Computed values

Q: What does HSE06 hybrid DFT give for BeAu2SiTe4 in I-4?
A: The calculated E_g^dir is 1.04 eV.

Task: estimate the HSE06 hybrid DFT result for sulvanite-type Cu3VTe4 in P-43m.
Answer: calculated E_g^dir 1.35 eV and calculated band gap with SOC 1.05 eV

Q: What does r2SCAN meta-GGA give for half-Heusler YPdSb?
A: The calculated E_g^dir is 1.12 eV.

Task: estimate the HSE06 hybrid DFT result for SrIn2O4 in Fd-3m.
Answer: calculated E_g^dir 3.31 eV
As measured, SrIn2O4 (tunnel structure, Pnma) has a band gap of 3.6 eV.

Task: estimate the HSE06 hybrid DFT result for PbSb2O6-type SrSb2O6.
Answer: calculated E_g^dir 5.13 eV, calculated band gap with SOC 4.90 eV, ρ_calc 5.43 g cm⁻³ and energy above the convex hull of competing phases -127 meV per atom
Measurements on it find a band gap of 5.0 eV (powder, optical).

Task: estimate the HSE06 hybrid DFT result for ordered MgSn0.5Si0.5N2 in I-42m.
Answer: calculated E_g^dir 3.22 eV

Q: What does r2SCAN meta-GGA give for Ti8O13 in R-3?
A: The calculated E_g^dir is 0.30 eV.

Task: estimate the HSE06 hybrid DFT result for CaGeO3 in R-3m.
Answer: calculated E_g^dir 4.90 eV, ρ_calc 4.73 g cm⁻³ and energy above the convex hull of competing phases 236 meV per atom
As measured, CaGeO3 (perovskite, Pnma) has a density of 5.17 g/cm³.

Q: What does HSE06 hybrid DFT give for In2V2O7 in Fd-3m?
A: The calculated E_g^dir is 2.64 eV.

Task: estimate the HSE06 hybrid DFT result for BeSiAsP in Cc.
Answer: calculated E_g^dir 1.71 eV

Task: estimate the HSE06 hybrid DFT result for Al8SiO14 in Cm.
Answer: calculated E_g^dir 5.23 eV

Q: What does HSE06 hybrid DFT give for tetragonal PbTeO3?
A: The calculated E_g^dir is 4.04 eV.

Task: estimate the r²SCAN+U result for double perovskite Sr2ZnTeO6 in I4/m.
Answer: calculated E_g^dir 2.46 eV
Experimentally, Sr2ZnTeO6 (C2/m) has a band gap of 4.14 eV (powder, 298 K, diffuse reflectance).

Q: What does HSE06 hybrid DFT give for AgMgGaTe3 in Cc?
A: The calculated E_g^dir is 1.57 eV.

Task: estimate the HSE06+D3 result for HfGeO3 in R-3.
Answer: calculated E_g^dir 4.12 eV, ρ_calc 6.57 g cm⁻³ and energy above the convex hull of competing phases 295 meV per atom

Q: What does HSE06 hybrid DFT give for InAlN2 in P3m1?
A: The calculated E_g^dir is 2.09 eV.
Experimentally, Al0.5In0.5N (alloy, wurtzite, P63mc) has an optical gap of 2.56 eV (film, sputtered on sapphire, degenerate n-type 10^20-10^21 cm-3, Burstein-Moss shifted).